cubic boron arsenide by WC => calculated smallest direct gap 3.273 eV [experiment: smallest direct gap = 4.12 eV (zinc blende, 300 K, spectroscopic ellipsometry)]
GaAl2P2Sb in I-4m2, (001)-plane biaxial strain: +3%, cell clamped out of plane by DFT-HSE06 => calculated smallest direct gap 1.788 eV
Pb2ZnSnSe4 in R-3m by TASK => calculated smallest direct gap 0.880 eV
Ba4BiAsO8 in Cmmm by r²SCAN-L => calculated smallest direct gap 1.985 eV
ordered Sb2Se2Te0.5S0.5 in P2/m, -1% (001) biaxial strain by HSE06+D3(BJ) => calculated smallest direct gap 0.157 eV, E_strained − E_unstrained 1.626 meV/atom, direction-averaged in-plane stress σ_ip (positive for tension) -1.022 GPa
Ba4S3Se in Pm-3m by WC => calculated smallest direct gap 2.046 eV
ordered Mg0.4Zn0.6S0.2Se0.8 in R3m by DFT-HSE06 => calculated smallest direct gap 2.782 eV
brownmillerite dicalcium aluminate by DFT-HSE06 => calculated smallest direct gap 5.304 eV
SrCuAgSiSSe3 in P1 by M08-SO => calculated smallest direct gap 4.147 eV
lithium aluminum selenide in I-42d by GW (G0W0@HSE06) => calculated smallest direct gap 4.763 eV [experiment: LiAlSe2 (Pna21): band gap = 3.6 eV (powder, optical band gap)]
half-Heusler TaIrGe, (110)-plane biaxial strain: +2%, cell clamped out of plane by SCAN+rVV10 => calculated smallest direct gap 1.725 eV
ordered Cs0.5K0.5HS in Pm by HISS => calculated smallest direct gap 4.605 eV
MgBeGeSiAs4 in I-4, at the lattice parameters of MnBeGeSiAs4 by HSE03 => calculated smallest direct gap 1.664 eV
Cs3In2I5 in C2/m by HSEsol => calculated smallest direct gap 3.301 eV
GeCdZn5Se7 in R3m by DFT-r2SCAN => calculated smallest direct gap 1.064 eV
ordered Ba0.5Sr0.5MoO4 in Pm, +0.8% (100) biaxial strain by DFT-HSE06 => calculated smallest direct gap 5.679 eV, E_strained − E_unstrained 0.320 meV/atom, direction-averaged in-plane stress σ_ip (positive for tension) 0.403 GPa [experiment: Ba0.5Sr0.5MoO4 (alloy, I41/a): band gap = 4.71 eV (nanostructure, UV-visible absorption)]
gallium tantalate in Pnc2 by DFT-PBEsol => calculated smallest direct gap 3.629 eV
LiScNiGe in F-43m by DD-RSH-CAM => calculated smallest direct gap 1.036 eV
CdZn5S4Se2 in P3m1, +3.38% shear strain between [11-20] and [1-100] by DFT-PBEsol => calculated smallest direct gap 0.672 eV
Rb2MgCdF6 in Fm-3m by DFT-PBEsol => calculated smallest direct gap 5.052 eV
rhombohedral selenium in R-3, at 4 GPa by rVV10 => calculated smallest direct gap 0.762 eV [experiment: Se (P3221) at ambient pressure: smallest direct gap = 1.95 eV (at an unstated temperature)]
Lu2OSeF2 in R-3m, +1% (11-20) biaxial strain by DFT-HSE06 => calculated smallest direct gap 3.688 eV
ordered ZnS0.25Se0.5Te0.25 in I-42m, -2% strain applied along the [001] axis by r²SCAN0+SOC => calculated smallest direct gap 3.239 eV, E_strained − E_unstrained 1.482 meV/atom, σ (uniaxial, tension positive) -0.994 GPa
Al5C3N in P6_3mc, +1% strain applied along the [11-20] axis by DFT-HSE06 => calculated smallest direct gap 2.536 eV
CaCuTeF in P4/nmm, +1.5% (001) biaxial strain by GW (G0W0@HSE06) => calculated smallest direct gap 2.777 eV
HfZrTiSe6 in P312, at 1.5 GPa by HSE06+D3(BJ) => calculated smallest direct gap 1.073 eV
AgIrS2 in R-3m, at the lattice parameters of NaIrS2 by CAM-B3LYP => calculated smallest direct gap 4.355 eV
Mg2Pb3S4Se in R3m by r²SCAN+SOC => calculated smallest direct gap 1.445 eV
La2GeMoO8 in I-4, +2.4% (001) biaxial strain by DFT-PBEsol => calculated smallest direct gap 2.676 eV
Mg3BeN2O in P4/mmm by DFT-PBEsol => calculated smallest direct gap 1.408 eV
ordered PbS0.6Te0.4 in I-4m2 by DFT-HSE06 => calculated smallest direct gap 0.920 eV
rhombohedral molybdenum disulphide, +2% strain applied along the [1-100] axis by GFN1-xTB (tight binding) (remark: doubtful: it relaxed to a cell whose proportions differ from the given one's by over 8%) => calculated smallest direct gap 1.290 eV